Task: estimate the r2SCAN result for Sc2Pd3 (Cmcm).
Answer: atomic volume 17 Å³ per atom

Q: What does r2SCAN give for RbNi4As3 (P4/mmm)?
A: The atomic volume is 18 Å³ per atom.

Task: estimate the r2SCAN result for Ag9In2Sn (No. 123).
Answer: atomic volume 19 Å³ per atom

Task: estimate the r2SCAN+U result for Ba2YMn2F11 (No. 145).
Answer: atomic volume 15 Å³ per atom

Q: What does r2SCAN give for YScMg2 (No. 225)?
A: The atomic volume is 25 Å³ per atom.

Q: What does r2SCAN give for LiNiPaSe3 (No. 11)?
A: The atomic volume is 21 Å³ per atom.

Task: estimate the r2SCAN result for MgMn4S6 (P-1).
Answer: atomic volume 18 Å³ per atom

Q: What does r2SCAN+U+rVV10 give for Pb3MnBr6Cl2 (C2/m)?
A: The atomic volume is 32 Å³ per atom.

Q: What does r2SCAN give for Ca2Pd8As (No. 38)?
A: The atomic volume is 18 Å³ per atom.

Task: estimate the r2SCAN result for YPt2Sn2 (No. 129).
Answer: atomic volume 22 Å³ per atom

Task: estimate the r2SCAN result for SrLa2Pt2 (No. 127).
Answer: atomic volume 28 Å³ per atom

Q: What does r2SCAN+rVV10 give for SnBiP (No. 12)?
A: The atomic volume is 27 Å³ per atom.

Task: estimate the r2SCAN+rVV10 result for Ca8As5H (No. 82).
Answer: atomic volume 25 Å³ per atom

Q: What does r2SCAN give for CsCdPdF6 (No. 74)?
A: The atomic volume is 18 Å³ per atom.

Task: estimate the r2SCAN+U result for CsPuRuO6 (No. 74).
Answer: atomic volume 16 Å³ per atom

In the lab, Sr28In11 (Imm2) shows a volume of 41.14 Å³/atom (diffraction).
Q: What does r2SCAN give for Sr28In11 (Imm2)?
A: The atomic volume is 41 Å³ per atom.

Q: What does r2SCAN+rVV10 give for CsNaCdCl4 (P21/m)?
A: The atomic volume is 30 Å³ per atom.

Q: What does r2SCAN give for La2ScPd4Sb3 (P-4m2)?
A: The atomic volume is 23 Å³ per atom.

Task: estimate the r2SCAN result for Y5Hf (No. 65).
Answer: atomic volume 31 Å³ per atom

Q: What does r2SCAN give for Pd2Au3Zn (No. 2)?
A: The atomic volume is 16 Å³ per atom.

Task: estimate the r2SCAN result for Fe3CoPt6 (P21/m).
Answer: atomic volume 14 Å³ per atom

Q: What does r2SCAN give for Mg3Ag3Zn2 (No. 71)?
A: The atomic volume is 17 Å³ per atom.

Task: estimate the r2SCAN result for TaFe2Rh (P4/mmm).
Answer: atomic volume 14 Å³ per atom

Q: What does r2SCAN give for CuPdSnS4 (No. 74)?
A: The atomic volume is 19 Å³ per atom.

Task: estimate the r2SCAN+rVV10 result for In2NpBr6 (P21/c).
Answer: atomic volume 34 Å³ per atom

Q: What does r2SCAN give for ordered Mg0.5Zn0.5 (No. 51)?
A: The atomic volume is 17 Å³ per atom.

Task: estimate the r2SCAN result for NbCo3Ga2 (P4/mmm).
Answer: atomic volume 13 Å³ per atom

Task: estimate the r2SCAN result for LaNb2Al4 (No. 139).
Answer: atomic volume 19 Å³ per atom

Task: estimate the r2SCAN+rVV10 result for LiTlUSe3 (Cmcm).
Answer: atomic volume 27 Å³ per atom

Task: estimate the r2SCAN result for CuCNH2S2 (No. 19).
Answer: atomic volume 13 Å³ per atom

Task: estimate the r2SCAN result for La8Fe2Co (No. 2).
Answer: atomic volume 31 Å³ per atom

Q: What does r2SCAN give for LaAg6Al2 (No. 123)?
A: The atomic volume is 20 Å³ per atom.